When Sc3N2 (P-3m1) (+1.5% (0001) biaxial strain, out-of-plane dimension fixed) is calculated with r²SCAN, the theoretical band gap Eg is 0.00 eV.
When Mo6Ti (R-3m) (fixed VMo6 cell) is calculated with r²SCAN, the ⟨dNN⟩ is 2.674 Å and the average Ti-site bond length (8 nearest neighbors) is 2.720 Å.
When RhCuAl4 (R-3m) is calculated with HSE12, the density of states within about 0.2 eV of the Fermi energy is 0.300 states/eV per atom.
When Ti4CdZnO10 (Amm2) is calculated with GFN1-xTB (tight binding), the conduction-band effective mass is 1.00 mₑ.
We ran N12 on Mg2K2AsSb (P4mm) and found that its cell volume per atom is 28.6 Å3/atom.
When In2LaCsI6 (R3) (under biaxial strain of -0.8% in the (0001) plane) is calculated with GGA-PBEsol, the total energy per atom referenced to zero strain is 0.251 meV per atom and the mean in-plane stress (negative in compression) is -0.103 GPa.
We ran LDA on Zn4HgTe5 (I-4m2) and found that its conduction-band effective mass is 0.04 mₑ.
When LuScCF2 (C2/m) is calculated with rVV10, the heat of formation is -2.50 eV atom⁻¹.
We ran vdW-DF-C09 on ScY2MgN (P4/mmm) and found that its cell volume per atom is 21.0 Å3/atom.
When hcp Fe (P63/mmc) (+2.25% shear strain between [0001] and [1-100]) is calculated with vdW-DF-cx, the frequency of the lowest Γ-point optical mode (negative values denote imaginary frequencies) is 241.7 cm-1.
We ran MACE-MPA-0 (machine-learned potential) on FeCsF6 (R-3m) (remark: doubtful: it relaxed to a cell whose proportions differ from the given one's by over 8%) and found that its G_VRH is 10.19 GPa, its Young's modulus (Voigt–Reuss–Hill average) is 25.74 GPa, its elastic stiffness c11 is 37.47 GPa, its elastic stiffness c12 is 20.46 GPa, its elastic stiffness c13 is 7.01 GPa and its elastic stiffness c33 is 26.38 GPa.
We ran HSE06 on Al6Hf2Y (P6/mmm) (remark: without LO-TO splitting) and found that its highest-frequency Γ mode without LO–TO splitting is 433 cm-1.
We ran HSE06 on In2CaO4 (Cmcm) and found that its distance from Ca to its farthest first-shell neighbor is 2.483 Å.
When Ir2Ru4WTa (C2/m) is calculated with PET-MAD-S 1.6 (machine-learned potential) (remark: without LO-TO splitting), the highest-frequency Γ mode without LO–TO splitting is 253 cm-1.
We ran LDA on Si7C (Pmm2) (-1.2% [010] uniaxial strain) and found that its total energy per atom referenced to zero strain is 1.538 meV per atom and its uniaxial normal stress (compression negative) is -2.357 GPa.
When PdRb2Se2 (Immm) is calculated with HSE06, the theoretical minimum direct band gap is 2.454 eV.
We ran r²SCAN on CuNiY2C (P4/mmm) and found that its theoretical band gap Eg is 0.00 eV.
When SnMo3S7Te (P3m1) (+0.5% [1-100] uniaxial strain) is calculated with r2SCAN+D3(BJ), the cell volume per atom is 19.9 Å3/atom.
When In4AsP3 (Pm-3m) (+1% uniaxial strain along [110]) is calculated with r²SCAN, the density of states within about 0.2 eV of the Fermi energy is 0.566 states/eV per atom, the total energy per atom referenced to zero strain is 0.599 meV per atom and the uniaxial normal stress (compression negative) is 0.926 GPa.
When Al2RhNi (Fm-3m) is calculated with r²SCAN, the crystal density is 7.094 g cm⁻³, the ⟨dNN⟩ is 2.540 Å, the a is 5.866 Å and the average Rh-site bond length (8 nearest neighbors) is 2.540 Å.
We ran r²SCAN on Ni2LaMgSb2 (P-3m1) (fixed MgLaNi2As2 cell) and found that its ⟨dNN⟩ is 2.577 Å and its average Sb-site bond length (10 nearest neighbors) is 2.777 Å.
We ran PET-OMAD-S (machine-learned potential) on Zr2NbMo3 (R-3m) and found that its frequency of the lowest Γ-point optical mode (negative values denote imaginary frequencies) is 156.3 cm-1.
When β-Sn (I41/amd) (-3.6% uniaxial strain along [100]) is calculated with r²SCAN, the cell volume per atom is 27.4 Å3/atom. Experimentally, unstrained Sn (I41/amd) has a volume of 27.05 Å³/atom (diffraction).
We ran HSE06+D3 on RhClI2 (C2/m) and found that its theoretical band gap Eg is 2.01 eV.
When Co4NbSc (F-43m) is calculated with HSE06, the frequency of the lowest Γ-point optical mode (negative values denote imaginary frequencies) is 50.58 cm-1.
We ran LDA on NiYB2 (Amm2) (+2.25% axial strain along [100] at fixed cross-section) and found that its theoretical band gap Eg is 0.00 eV.
We ran SG4 on wurtzite BeO (P63mc) (+1% uniaxial strain along [1-100]) and found that its cell volume per atom is 6.9 Å3/atom. As measured, unstrained BeO (P63mc) has a volume of 6.90 Å³/atom (diffraction).
When RbNaS (P-6m2) is calculated with MS2, the conduction-band effective mass is 0.32 mₑ.
We ran r2SCAN+D3(BJ)-ATM on SnSiO4 (Pnc2) and found that its εs is 15.7.
When GaIn3NAs3 (P3m1) is calculated with GGA-PBEsol, the heat of formation is -0.02 eV atom⁻¹.
When FeO2 (P42nm) is calculated with HSE06, the net magnetic moment μ is 0.00 μ_B/atom.
When B1 YP is calculated with GGA-PBEsol, the Poisson's ratio (Voigt–Reuss–Hill average) is 0.221, the polycrystalline P-wave velocity is 6.225 km/s, the polycrystalline shear wave velocity is 3.724 km/s and the θD from the mean sound velocity is 438.1 K.